CaC2-type BaO2 by MN12-SX -> theoretical energy band gap 3.68 eV
RhAgCaH6 (space group F-43m) by sX-LDA -> theoretical minimum vertical band gap 4.576 eV
CdHe2TiF6 (space group Fm-3m) by HSE06 (remark: without LO-TO splitting) -> highest-frequency Γ mode without LO–TO splitting 664 1/cm
ScZnSe2 (space group R-3m) by PET-OMat-S (machine-learned potential) -> cell volume per atom 21.0 Å^3/atom
Sn2ZrS5Se (space group P3m1), (0001) biaxial strain, ε = -1.6% by PET-OMat-S+D3(BJ) (machine-learned potential) -> min. optical phonon freq. at Γ (imag. as negative) 22.77 1/cm
Cu2GeS2Te (space group Imm2) by SevenNet-l3i5 (machine-learned potential) -> B_0 61 GPa
fcc Sr by LDA -> Hill shear modulus 6.53 GPa, Young's modulus E in the Hill approximation 16.95 GPa, elastic stiffness c11 16.67 GPa, elastic stiffness c12 12.65 GPa, elastic stiffness c44 13.58 GPa, ν_VRH 0.298 [experiment: shear modulus = 6.03 GPa (α (A1), 298 K), Young's modulus = 15.7 GPa, C11 = 14.7 GPa (single crystal, 298 K), C12 = 12.04 GPa (from measured phonon spectra), C44 = 9.9 GPa (from measured phonon spectra), Poisson's ratio = 0.28 (α (A1), 298 K)]
AlScSe2O6F2 (space group Pm) by OFR2 -> theoretical energy band gap 3.73 eV
RuNb2 (space group P4/mmm) by HSE06 -> electronic DOS in a window of about ±0.2 eV centered on the Fermi energy 0.458 states/eV per atom
Au4Zn3Ca (space group P4/mmm) by r2SCAN+D3(BJ)+SOC (remark: doubtful: it includes the strain energy of another functional's geometry) -> formation energy -0.34 eV atom⁻¹
AuAg3TeSe (space group R3), (0001) biaxial strain, ε = +0.8% by M08-HX -> theoretical minimum vertical band gap 4.129 eV
WMoTa2C2 (space group P3m1) by LDA (VWN) -> electronic DOS in a window of about ±0.2 eV centered on the Fermi energy 0.383 states/eV per atom
Li2CsKS2 (space group P4mm) by PBEsol -> conduction-band effective mass 0.35 m0
Ga2SrBa2 (space group P-3m1) by AM05 -> cell volume per atom 37.0 Å^3/atom
Ga2MnBaGe (space group P4/mmm), (100) biaxial strain, ε = +2.4% by r2SCAN -> electronic DOS in a window of about ±0.2 eV centered on the Fermi energy 0.427 states/eV per atom, strain energy E_s 15.06 meV/atom, mean in-plane stress (negative in compression) 4.532 GPa
AuPt (space group P63/mmc) by RPA@r2SCAN -> energy relative to the CuPt-type phase 7.15 meV/atom
RbKAuAs (space group P21/m) by rev-vdW-DF2 -> cell volume per atom 31.1 Å^3/atom
B2CTe (space group I-42d) by GW (G0W0 from HSE06) -> theoretical energy band gap 1.10 eV
Ga2Al2GeAs2Se (space group C2) by HSE06 -> mass per unit volume 4.379 g cm⁻³, average nearest-neighbor distance ⟨d_NN⟩ 2.447 Å, lattice constant a 12.80 Å, b 5.712 Å, cell length c 5.712 Å, lattice angle β of the conventional cell 116.0 °
BeSrSbH (space group P3m1) by DD-PBE0 -> theoretical energy band gap 1.98 eV
arsenopyrite-type IrN2, (010) biaxial strain, ε = +2.4% by r2SCAN -> strain energy E_s 28.41 meV/atom, mean in-plane stress (negative in compression) 19.57 GPa
Sn2Au2Ni (space group P-6m2) by HSE06 -> theoretical energy band gap 0.00 eV
IrRbSe2 (space group R-3m) by GAM -> formation energy -0.37 eV atom⁻¹
MoP2 (space group Cmc21), -1% uniaxial deformation along [100] by PBEsol -> electronic DOS in a window of about ±0.2 eV centered on the Fermi energy 0.161 states/eV per atom, strain energy E_s 1.262 meV/atom, uniaxial stress (tension positive) -2.867 GPa
MgRb2H4 (space group I4/mmm), with the lattice vectors of Cs2MgH4 by GW (G0W0 from r2SCAN) -> theoretical minimum vertical band gap 5.781 eV
Ac2Cs2SeS3 (space group Pm) by r2SCAN -> d_min(Ac–first shell) 3.014 Å, maximum first-shell bond length around actinium 3.138 Å
TcRbF6 (space group Fm-3m) by r2SCAN -> electronic DOS in a window of about ±0.2 eV centered on the Fermi energy 2.078 states/eV per atom
NbVO5 (space group Pmn21), +2.4% biaxial strain in the (001) plane, other dimensions held by PBEsol -> strain energy E_s 11.09 meV/atom, mean in-plane stress (negative in compression) 5.255 GPa
CaIrSn (space group P4/nmm), at 1.5 GPa by PBEsol -> min. optical phonon freq. at Γ (imag. as negative) 86.84 1/cm
Cd3Mg2S4Se (space group Imm2) by PBEsol (remark: without LO-TO splitting) -> highest-frequency Γ mode without LO–TO splitting 364 1/cm
Al4GaInPd4 (space group C2/m), at 9 GPa by r2SCAN -> min. optical phonon freq. at Γ (imag. as negative) 61.05 1/cm
Ni2PtW (space group I-4m2) by HSE06 (remark: doubtful: it includes the strain energy of another functional's geometry) -> formation energy -0.12 eV atom⁻¹